DFT results

At the DFT-r2SCAN level, Cu2GaBO4 (space group I-4) shows an average volume per atom of 10 A^3/atom.
According to DFT-HSE06, InAl5Sb6 (indium aluminum antimonide) (space group P3m1) has a computed min. direct gap of 1.197 eV.
At the PET-OMAD-S+D3(BJ) (machine-learned potential) level, LiZnAsO4 (space group I-4) shows a lowest zone-centre optic mode frequency (negative when imaginary) of 157.6 cm-1, a mean κ_lat (T = 300 K) of 8.120 W/m·K, a lattice thermal conductivity perpendicular to the c axis at 300 K of 6.809 W/m·K, a c-axis lattice thermal conductivity at 300 K of 10.74 W/m·K and a directionally averaged lattice thermal conductivity at 300 K without isotope scattering of 8.219 W/m·K.
According to DFT-PBEsol, Mg5ZnS3Se3 (space group R3) (remark: without LO-TO splitting) has a highest-frequency Γ mode without LO–TO splitting of 335 cm-1.
At the DFT-PBEsol level, VTiCN (space group I4_1md) (remark: without LO-TO splitting) shows a highest-frequency Γ mode without LO–TO splitting of 689 cm-1.
At the DFT-HSE06 level, CdAlSbSe (space group R3m) shows an average volume per atom of 29 A^3/atom.
At the DFT-r2SCAN level, ScPt2Al3 intermetallic (space group P6/mmm) shows a density ρ of 8.614 g cm⁻³, a mean distance to the closest neighbouring atom of 2.654 Å, an a-axis length of 5.246 Å, a lattice parameter c of 4.173 Å and a ⟨dNN⟩ (Sc site, 18-fold coordination) of 3.244 Å.
According to DFT (LDA), Sn2WMoSe8 (tin tungsten molybdenum selenide) (space group P3m1) (on the lattice of Sn2WMoS8) has a density of electronic states g(E) within roughly 0.4 eV on either side of the Fermi level of 0.302 states/eV per atom.
At the DFT-PBEsol level, antifluorite Ca2Sn (+1% uniaxial strain along [001]) shows an average volume per atom of 35 A^3/atom.
According to DFT (LDA), Ca3Zn2Ga intermetallic (space group P4/mmm) (+1% biaxial strain in the (100) plane, other dimensions held) has a density of electronic states g(E) within roughly 0.2 eV on either side of the Fermi level of 0.556 states/eV per atom.
According to PET-OMAD-S+D3(BJ) (machine-learned potential), In2P2S2Te3Se3 (space group P1) (remark: doubtful: it relaxed to a cell whose proportions differ from the given one's by over 8%) has a vt (polycrystal) of 1.684 km/s and a Debye temperature from elastic constants of 187.6 K.
According to HISS, MoNi3 intermetallic (space group Pmmn) has a computed band gap of 0.0 eV.
According to DFT-HSE06, MnAlF5 (manganese aluminum fluoride) (space group Immm) has a largest local spin magnetic moment μ_spin of 4.403 Bohr magnetons. As measured, MnAlF5 (phase not stated) has an ordered moment of 4.05 μB (for Mn, 1.2 K).
According to SG4, ordered In0.5Al0.5Te (space group I4/mcm) has a Hill-averaged shear modulus GH of 21.34 GPa, an isotropic Young's modulus in the Voigt–Reuss–Hill (VRH) scheme of 51.93 GPa, a Voigt-Reuss-Hill Poisson ratio ν_VRH of 0.217, a polycrystalline longitudinal sound velocity of 3.170 km/s, a vt (polycrystal) of 1.906 km/s and a Debye temperature from elastic constants of 206.5 K.
At the DFT-r2SCAN level, LN-type ZnTiO3 (-3% uniaxial strain along [0001]) shows an a-axis length of 5.121 Å, a lattice parameter c of 13.34 Å, a density ρ of 5.304 g cm⁻³, a mean distance to the closest neighbouring atom of 1.891 Å, a shortest Ti–X distance (X in the first shell) of 1.863 Å and a maximum first-shell bond length around titanium of 1.863 Å. Experiment gives unstrained ZnTiO3 (R3c) a = 5.095, c = 13.718 Å (powder X-ray diffraction). Experiment gives unstrained ZnTiO3 (R-3) a density of 5.16 g/cm³.
At the DFT-PBEsol level, VNb3C2N2 (space group P4/mmm) shows a C33 of 692.0 GPa, a C44 of 142.8 GPa, a Voigt-Reuss-Hill Poisson ratio ν_VRH of 0.254, a polycrystalline longitudinal sound velocity of 8.708 km/s, a vt (polycrystal) of 5.003 km/s and a Debye temperature from elastic constants of 760.6 K.
At the PET-MAD-S 1.6 (machine-learned potential) level, YCu4Al (space group F-43m) shows a lowest zone-centre optic mode frequency (negative when imaginary) of 115.9 cm-1.
According to DFT-r2SCAN, WGe2 (tungsten germanide) (space group I4/mmm) (+2% biaxial strain in the (001) plane) has an a-axis length of 3.389 Å, a lattice parameter c of 8.114 Å, a density ρ of 11.72 g cm⁻³, a mean distance to the closest neighbouring atom of 2.666 Å, a shortest W–X distance (X in the first shell) of 2.734 Å and a maximum first-shell bond length around tungsten of 2.741 Å. Experimentally, WGe2 (β, MoSi2 type, I4/mmm) has a = 3.32, c = 8.192 Å (synthesised at high pressure). Experimentally, unstrained WGe2 (MoSi2 type, I4/mmm) has a density of 12.1 g/cm³ (X-ray density, Ge-rich limit of homogeneity range, X-ray powder diffraction).
At the PBEsol+U level, Na2HfO3 (sodium hafnium oxide) (space group C2/c) shows a computed band gap of 3.6 eV.
According to PBEsol+DMFT, Ta2CoRu5 (space group I4/mmm) (at 3 GPa) has a computed band gap of 0.0 eV.
According to DFT-HSE06, Co3Al2Ge (space group Cmmm) has an average volume per atom of 12 A^3/atom.
According to DFT-PBEsol, HgO (mercury oxide) (space group R3m) (on the lattice of CdO) has a density of electronic states g(E) within roughly 0.2 eV on either side of the Fermi level of 0.114 states/eV per atom.
At the AM05 level, Ta2WReP4 (tantalum tungsten rhenium phosphide) (space group P-6m2) shows a computed band gap of 0.0 eV.
According to PET-OMAD-S (machine-learned potential), MgO (space group Cmc21) has a bulk modulus of 115 GPa. In the lab, MgO (Fm-3m) shows a bulk modulus of 162.8 GPa (298 K, isothermal).
According to vdW-DF3-opt2, HfRe intermetallic (space group Pm-3m) has a computed band gap of 0.0 eV.
According to DFT-PBEsol, Ti2AgB2 (titanium silver boride) (space group Cmmm) has a Debye temperature from elastic constants of 596.4 K.
At the DFT-HSE06 level, LaAuSO2 (space group P21) (-2.4% biaxial strain in the (001) plane) (remark: without LO-TO splitting) shows a highest-frequency Γ mode without LO–TO splitting of 625 cm-1.
According to MACE-MPA-0 (machine-learned potential), Nb2GaC MAX phase (+0.75% biaxial strain in the (0001) plane) (remark: without LO-TO splitting) has a highest-frequency Γ mode without LO–TO splitting of 499 cm-1.
At the PET-OMat-S (machine-learned potential) level, Ni3S (nickel sulfide) (space group Cmcm) (remark: without LO-TO splitting) shows a highest-frequency Γ mode without LO–TO splitting of 423 cm-1.
According to PET-OMat-S (machine-learned potential), BaLuCu2Ge2 (barium lutetium copper germanide) (space group P-3m1) has a lowest zone-centre optic mode frequency (negative when imaginary) of 65.42 cm-1.
According to DFT-r2SCAN, Ta3Pt4Cu intermetallic (space group Pmmm) has a lowest zone-centre optic mode frequency (negative when imaginary) of 52.05 cm-1.
At the DFT-r2SCAN level, MgNiPtZn intermetallic (space group F-43m) shows an average volume per atom of 14 A^3/atom.